First-principles data

compound	symmetry	system	observed	functional	remark	result
zinc-blende gallium phosphide	F-43m	-	shear modulus 55.3 GPa (isotropic average of measured elastic constants), Young's modulus 140 GPa, C11 140.5 GPa (298 K), C12 62.5 GPa (cubic, single crystal), C44 70.33 GPa (single crystal, 300 K)	PBE	-	arithmetic mean of the Voigt and Reuss shear moduli 51.19 GPa; E_VRH 125.6 GPa; elastic modulus C11 125.0 GPa; elastic modulus C12 52.33 GPa; elastic modulus C44 64.41 GPa
ordered Si0.25Ge0.75	P3m1	-	-	GFN1-xTB (tight binding)	-	atomic volume 23.7 Å³ per atom
Al4N3P	P3m1	-	-	PET-OMat-S (machine-learned potential)	without LO-TO splitting	highest optical phonon frequency at Γ 740 cm-1
Ti5W3C4	R3m	-0.5% equibiaxial strain in (0001)	-	PBEsol	-	perpendicular strain ε⊥ along the (0001) normal 0.374 %
GeSi5	I-4m2	-	-	PET-OMat-S (machine-learned potential)	-	ΔEf 0.01 eV per atom
ScRu	Pm-3m	lattice parameters set to ScPt values	-	RPBE	-	bulk elastic modulus 92 GPa
AuCuSn2	P-3m1	-	-	PBEsol	-	ΔEf -0.15 eV per atom
SiGe5	I-4m2	1.5 GPa	-	LDA	without LO-TO splitting	highest optical phonon frequency at Γ 410 cm-1
BiVS4	P-6m2	uniaxial [11-20] strain of +2.4%	-	PBE+D3(BJ)	-	atomic volume 20.1 Å³ per atom
Pb2HfZrO6	R3m	at 3 GPa	-	HSE06@PBE	-	calculated minimum direct band gap 4.040 eV
ordered Hf0.5Zr0.5O2	Pmmn	-3% equibiaxial strain in (001)	-	PET-MAD-S 1.6 (machine-learned potential)	-	ΔE vs. the undeformed cell 38.64 meV/atom; average in-plane normal stress (+ tensile, − compressive) -19.16 GPa
ordered In0.5Al0.5N	Cm	uniaxial [010] strain of +3.6%	-	PET-OMAD-S+D3(BJ) (machine-learned potential)	-	atomic volume 12.8 Å³ per atom
nickeline (NiAs)	P63/mmc	-1% biaxial strain in the (10-10) plane	-	PET-OMat-S (machine-learned potential)	without LO-TO splitting	highest optical phonon frequency at Γ 284 cm-1
niobium carbide	Fm-3m	lattice parameters set to HfC values	-	r2SCAN	-	average DOS within approximately ±0.2 eV of the Fermi level 0.408 states/eV per atom; average vF 7.576 10⁵ m/s
Mo3SnTe8	-	nanosheet, in-plane strain: -1.2%, biaxial	-	PBE+D3(BJ)	-	average nearest-neighbor distance ⟨dNN⟩ 2.773 Å; height difference Δz between the highest and lowest atoms 11.43 Å; shortest Sn nearest-neighbour distance 2.840 Å; distance from Sn to its farthest first-shell neighbor 3.461 Å
Cs2FeGaS4	C2	+3% equibiaxial strain in (001)	-	LDA	-	cell parameter a 7.400 Å; b 12.10 Å; lattice parameter c 5.568 Å; volumetric mass density 3.759 g/cm^3; average nearest-neighbor distance ⟨dNN⟩ 2.556 Å; shortest S nearest-neighbour distance 2.233 Å